Computed values

hexagonal BaMoO₄ [No. 174]; r2SCAN meta-GGA (remark: without LO-TO splitting); top zone-centre optical mode 862 cm-1; vs experimental value: BaMoO4 (I41/a): highest zone-centre phonon = 892 cm⁻¹ (spontaneous Raman)
orthorhombic Ba₂ZrSeS₃ [No. 71]; r²SCAN+rVV10 (remark: without LO-TO splitting); top zone-centre optical mode 349 cm-1
monoclinic LiIn₂Se₃I [No. 8]; r²SCAN+rVV10 (remark: without LO-TO splitting); top zone-centre optical mode 345 cm-1
monoclinic UB₂O₆ [No. 5]; r²SCAN+rVV10 (remark: without LO-TO splitting); top zone-centre optical mode 1466 cm-1
hexagonal KAu₃S₂ [No. 194]; r2SCAN meta-GGA (remark: without LO-TO splitting); top zone-centre optical mode 351 cm-1
tetragonal HfSiO₄ [No. 141]; r²SCAN+rVV10 (remark: without LO-TO splitting); top zone-centre optical mode 1033 cm-1; vs experimental value: highest zone-centre phonon = 1018 cm⁻¹ (Raman spectroscopy)
KAgCl2 [Pmn21]; r2SCAN meta-GGA (remark: without LO-TO splitting); top zone-centre optical mode 193 cm-1
Nd4Ti3O12 [R-3]; DFT (PBEsol) (remark: without LO-TO splitting); top zone-centre optical mode 757 cm-1
cubic Sc₃Ga₃Al₂O₁₂ [No. 230]; r2SCAN meta-GGA (remark: without LO-TO splitting); top zone-centre optical mode 824 cm-1
orthorhombic NaNdTi₂O₆ [No. 63]; r2SCAN meta-GGA (remark: without LO-TO splitting); top zone-centre optical mode 829 cm-1
zinc-blende CdSe [F-43m]; r2SCAN meta-GGA (remark: without LO-TO splitting); top zone-centre optical mode 163 cm-1; vs experimental value: zone-centre TO phonon = 169 cm⁻¹ (zincblende, 300 K)
rhombohedral KBO₂ [No. 167]; r2SCAN meta-GGA (remark: without LO-TO splitting); top zone-centre optical mode 1548 cm-1
rhombohedral CaSb₂Te₄ [No. 166]; r²SCAN+rVV10 (remark: without LO-TO splitting); top zone-centre optical mode 206 cm-1
rhombohedral Zn₃Si₂S₃ [No. 160]; r2SCAN meta-GGA (remark: without LO-TO splitting); top zone-centre optical mode 504 cm-1
monoclinic Na₂CO₃ [No. 9]; r2SCAN meta-GGA (remark: without LO-TO splitting); top zone-centre optical mode 1454 cm-1; vs experimental value: Na2CO3 (C2/m): highest zone-centre phonon = 1425 cm⁻¹ (film, 80 K, infrared absorption)
VO2F [P1]; r2SCAN meta-GGA (remark: without LO-TO splitting); top zone-centre optical mode 1048 cm-1
tetragonal Rb₂SrHfO₄ [No. 82]; r2SCAN meta-GGA (remark: without LO-TO splitting); top zone-centre optical mode 727 cm-1
monoclinic Li₅I₂Br₃ [No. 12]; r²SCAN+D4 (remark: without LO-TO splitting); top zone-centre optical mode 318 cm-1
orthorhombic KCa₄(BO₃)₃ [No. 40]; r2SCAN meta-GGA (remark: without LO-TO splitting); top zone-centre optical mode 1313 cm-1
tetragonal Na₆CdTe₄ [No. 111]; r²SCAN+rVV10 (remark: without LO-TO splitting); top zone-centre optical mode 208 cm-1
tetragonal Li₂BeF₄ [No. 121]; r2SCAN meta-GGA (remark: without LO-TO splitting); top zone-centre optical mode 811 cm-1
monoclinic SrPbO₂ [No. 11]; r²SCAN+rVV10 (remark: without LO-TO splitting); top zone-centre optical mode 567 cm-1
cubic La₂Zr₂O₇ [No. 227]; r2SCAN meta-GGA (remark: without LO-TO splitting); top zone-centre optical mode 737 cm-1
monoclinic CsNaLi₃Cl₅ [No. 6]; r2SCAN meta-GGA (remark: without LO-TO splitting); top zone-centre optical mode 410 cm-1
β-GaS [P63/mmc]; r²SCAN+rVV10 (remark: without LO-TO splitting); top zone-centre optical mode 366 cm-1; vs experimental value: highest zone-centre phonon = 360.6 cm⁻¹ (β, single crystal, 298 K, A1g, highest Raman-active mode, Raman scattering)
TlAlO2 [Fd-3m]; r2SCAN meta-GGA (remark: without LO-TO splitting); top zone-centre optical mode 964 cm-1
tetragonal CsLiCl₂ [No. 129]; r2SCAN meta-GGA (remark: without LO-TO splitting); top zone-centre optical mode 380 cm-1
monoclinic PbCuScS₃ [No. 12]; r2SCAN meta-GGA (remark: without LO-TO splitting); top zone-centre optical mode 323 cm-1
MgIn2Se4 [P-42m]; r2SCAN meta-GGA (remark: without LO-TO splitting); top zone-centre optical mode 290 cm-1
triclinic (H₃O)LiSeO₄ [No. 1]; r2SCAN meta-GGA (remark: without LO-TO splitting); top zone-centre optical mode 2921 cm-1
V2O5 [Pnma]; r²SCAN+rVV10 (remark: without LO-TO splitting); top zone-centre optical mode 1104 cm-1; vs experimental value: V2O5 (Pmmn): highest zone-centre phonon = 992 cm⁻¹ (Raman spectroscopy)
tetragonal Tl₂Pb₅F₁₂ [No. 139]; r²SCAN+rVV10 (remark: without LO-TO splitting); top zone-centre optical mode 335 cm-1